Calculated properties

* Ba5 Na4 O28 W7 (space group P-4): r2SCAN meta-GGA volume 16.4 Å³ per atom
* Na2CdPb (space group F-43m): DFT (PBEsol) Allen–Dynes logarithmic average frequency 7.1 meV, product λ⟨ω²⟩ of EPC constant and mean square phonon frequency 19 meV²
* W2B2Se5S (space group P3m1), carriers: holes: a thermal average over PBEsol's bands (fitted to HSE06's, with spin-orbit coupling) conductivity effective mass of holes from the HSE06 band structure 0.589 m₀
* γ-Nb4N3 (space group I4/mmm): r2SCAN meta-GGA E_form -1.14 eV atom⁻¹
* Cu3 Rh3 Sc2 Y7 (space group R3): r2SCAN meta-GGA E_form -0.48 eV atom⁻¹
* Cl6 K2 Mo1 (space group I4/mmm): r2SCAN+rVV10 computed min. direct gap 0.23 eV
* H5 Ti4 Zr1 (space group P42/n), element: H: a learned potential, harmonic, on a structure that the potential relaxed and DFT didn't MLIP-predicted lowest ω_opt(Γ) (< 0 if imaginary) 83 1/cm, highest zone-centre mode wavenumber from an ML force field neglecting LO/TO splitting 1577 1/cm, lowest phonon frequency at cell-doubling wavevectors from a machine-learning potential (negative if imaginary) 23 1/cm, MLIP maximum phonon frequency 1591 1/cm
* Br8 Ge1 Li6 (space group Fm-3m): r2SCAN+rVV10 electron density-of-states effective mass 1.39 m₀, lightest principal electron mass 0.53 m₀, effective electron mass m_n* in the direction of largest mass 0.53 m₀, energy of the next band above the CBM at the same k-point, relative to the CBM 1.16 eV, hole density-of-states effective mass 6.78 m₀, hole effective mass in the lightest direction 1.73 m₀
* TaW3B4 (space group Pmm2): r2SCAN meta-GGA net spin moment 0.00 Bohr magnetons per atom
* CsAlSbI7 (space group P3m1): at 0 K, r2SCAN+rVV10 largest clamped electro-optic coefficient 13.20 pm/V, max. n³r^S 112.6 pm/V, clamped n³r/ε in the optimal direction (ε parallel to the applied field) 16.04 pm/V
* Br3 K1 Sn1 (space group R3c): r2SCAN+rVV10 volume 36.3 Å³ per atom
* Al4 Mg1 Si1 V2 (space group Pmm2): DFT (PBE) crystal density 3.68 g cm⁻³, formation energy ΔE_cp relative to the most competing phases 122 meV atom⁻¹, atomization energy per atom 4.00 eV atom⁻¹, DOS at the Fermi level 0.21 per eV per atom
* La1 N3 (space group Fmmm): DFT (PBE) net spin moment 0.00 Bohr magnetons per atom
* KCu3S2 (space group P-6m2): HSE06 hybrid DFT computed min. direct gap 1.75 eV, crystal density 4.07 g cm⁻³ [experiment: KCu3S2 (CsAg3S2 type, C2/m): density 4.46 g/cm³ (X-ray density, X-ray diffraction); KCu3S2 (C2/m): band gap 1.46 eV (powder, UV-vis absorption)]
* As2 Mo1 Te2 (space group P3m1): r2SCAN+D4 volume 26.1 Å³ per atom
* Hg3ZrSe2Cl6 (space group P21/c): HSE06 hybrid DFT computed min. direct gap 4.03 eV
* Au1 Pd4 Se2 Tl3 (space group I4/mmm): r2SCAN+rVV10 formation energy ΔE_cp relative to the most competing phases 48 meV atom⁻¹, DOS at the Fermi level 0.33 per eV per atom
* H1 O2 Sc1 (space group Pmn21): GW (G0W0 from r2SCAN) computed energy band gap 7.29 eV
* Cd3In2Te6 (space group Cm): r2SCAN+rVV10 volume 34.8 Å³ per atom
* BiThTe (space group P4/nmm): r2SCAN meta-GGA crystal density 9.97 g cm⁻³, formation energy ΔE_cp relative to the most competing phases -28 meV atom⁻¹, atomization energy per atom 4.57 eV atom⁻¹, DOS at the Fermi level 0.42 per eV per atom
* LiMgPdCu (space group F-43m): r2SCAN meta-GGA E_form -0.29 eV atom⁻¹
* Ag1 Cs1 F6 Sn1 (space group P312): r2SCAN meta-GGA crystal density 4.03 g cm⁻³, formation energy ΔE_cp relative to the most competing phases 22 meV atom⁻¹, atomization energy per atom 3.86 eV atom⁻¹
* Rb6W2MoO12 (space group C2/m): HSE06 hybrid DFT computed energy band gap 6.15 eV
* Br1 I1 Lu2 O2 (space group Pmm2): rev-vdW-DF2 net spin moment 0.00 Bohr magnetons per atom